Calculated properties

trigonal Al$_{2}$BN$_{3}$ (P3m1), at 2 GPa
functional: mBJ
mean electron effective mass: 0.40 m_e

alpha-gallium sesquioxide (R$\bar{3}$c), -1.5% biaxial strain in the (0001) plane
functional: optB88-vdW
mean electron effective mass: 0.24 m_e
experiment: Ga2O3 (alpha (corundum, rhombohedral), R-3c): electron mass = 0.316 m_e (film, along c, infrared ellipsometry)